Formula, Symmetry, Theory, Result, experiment
ZrB2P2, P-6m2, DFT-r2SCAN, bulk modulus 152 GPa, -
PtTaAs(101), "Pnma, No. 62", DFT-PBEsol, surface energy 1.11 J/m², -
CrGe3, "Pmma, No. 51", DFT-r2SCAN, volume 20.4 Å³ per atom, -
CuTe2Cl, "Cmce, No. 64", optB86b-vdW, volume 26.4 Å³ per atom, CuTe2Cl (P21/c): volume = 27.39 Å³/atom (diffraction)
AlIn2FeO6, "P-6m2, No. 187", DFT-HSE06, largest atomic moment 3.85 μB; magnetisation 0.00 T; lead of parallel spins over the best other order -197 meV per magnetic atom, -
Sr5BaAs3, "Cmmm, No. 65", DFT-r2SCAN, volume 43.1 Å³ per atom, -
NiN2O2F4, "C2/m, No. 12", r2SCAN+rVV10, formation energy -1.09 eV per atom, -
TiAlSe3, "P21/m, No. 11", HSE06+D3, formation energy -1.16 eV per atom, -
Cr3La, "Cmcm, No. 63", DFT-r2SCAN, volume 20.4 Å³ per atom, -
ScLiP8, "P-1, No. 2", DFT-r2SCAN, theoretical band gap 0.00 eV, -
ScNi2BiO6, "R3, No. 146", r2SCAN+U, volume 11.4 Å³ per atom, -
pyrochlore In2Mn2O7, -, classical Monte Carlo in a field (on HSE06's couplings and r2SCAN+U's moments), peak entropy change in 5 T per volume 37 mJ/(cm³ K); peak entropy change in 5 T 5.7 J/(kg K), -
C14H6N6Se, "P-1, No. 2", DFT-HSE06, theoretical band gap 1.07 eV, -
Al9Mn3Y2Ca4(001), "C2/m, No. 12", DFT-r2SCAN, surface energy 1.14 J/m², -
InAlTeS, P3m1, optB86b-vdW, density 4.37 g/cm³; energy above competing phases 257 meV/atom; states at Fermi level 0.25 per eV per atom, -
Zr6AlGe, F4132, DFT-r2SCAN, net magnetic moment 0.17 μB per atom, -